First-principles data

crystal; space group; theory; remark; volume [Å3/atom]; observed
monoclinic WCl4; C2/m; PET-OMat (a learned potential that was trained on PBE), at its own relaxed structure and not DFT's; in space group P-1; 29.4; -
tetragonal Na2ZnGe2Se6; I4/mcm; LDA; -; 23.9; volume = 25.62 Å³/atom (293 K, diffraction)
D022 TiAl3; -; PET-OMat (a learned potential that was trained on PBE), at its own relaxed structure and not DFT's; -; 15.8; -
CeIr2; Fd-3m; LDA; -; 17.4; -